DFT results

[GFN1-xTB (tight binding)] TiMoS4 (space group P-6m2, no. 187), (0001)-plane biaxial strain: +2% (remark: doubtful: it relaxed to a cell whose proportions differ from the given one's by over 8%): volume per atom = 18.2 Å³ per atom
[PET-OMat-S (machine-learned potential)] Nb8Co4SnSb3 (space group Cm): volume per atom = 17.7 Å³ per atom
[vdW-DF2] 3R graphite (C), -1.5% uniaxial deformation along [11-20]: volume per atom = 9.2 Å³ per atom [lab value: unstrained C (R-3m): volume 8.74 Å³/atom (diffraction)]
[PET-OMat-S (machine-learned potential)] SnSe (space group I4/m), at 2 GPa: volume per atom = 31.1 Å³ per atom [lab value: SnSe (Fm-3m) at ambient pressure: volume 27.27 Å³/atom (diffraction)]
[PET-MAD-S 1.6 (machine-learned potential)] Ba3Ag2Bi4 (space group C2/m, no. 12): volume per atom = 35.7 Å³ per atom
[optB88-vdW] VNi7Ge2 (space group I4/mmm, no. 139), under 2 GPa: volume per atom = 12.6 Å³ per atom
[SCAN] cubic perovskite AlBiO3 (space group Pm-3m, no. 221): volume per atom = 10.5 Å³ per atom
[DFT-HSE06] NbO (space group Pm-3m, no. 221): volume per atom = 12.3 Å³ per atom [lab value: volume 12.44 Å³/atom (diffraction)]
[DFT-r2SCAN] Fe4MnCoPt4Ni2 (space group P4mm, no. 99): volume per atom = 13.2 Å³ per atom
[DFT-PBEsol] La4Ga2O (space group I4/mmm, no. 139): volume per atom = 26.5 Å³ per atom
[MACE-MPA-0 (machine-learned potential)] ZrRh3B (space group Pm-3m, no. 221): volume per atom = 14.1 Å³ per atom
[DFT-PBEsol] HgZn3S4 (space group P3m1, no. 156): volume per atom = 20.6 Å³ per atom